Calculated properties

| Crystal | Symmetry | Case | measured | Theory | Remark | Result |
|---|---|---|---|---|---|---|
| rock-salt LaSb | - | - | volume 34.17 Å³/atom (diffraction) | BLYP | - | cell volume per atom 37.2 Å³ per atom |
| Au₉InSn₂ | P6̄m2, #187 | -3% biaxial strain parallel to (0001) | - | r2SCAN | doubtful | E_strain 6.739 meV atom⁻¹ |
| ErAuZn₄ | F4̄3m, #216 | - | - | PBEsol | - | magnetic moment per atom 0.40 μB per atom |
| SrAu₂GeS₂Se₂ | P2₁2₁2, #18 | P21212 configuration, 54% heteroatomic pairs | - | HSE06 | - | E_form -0.76 eV per atom |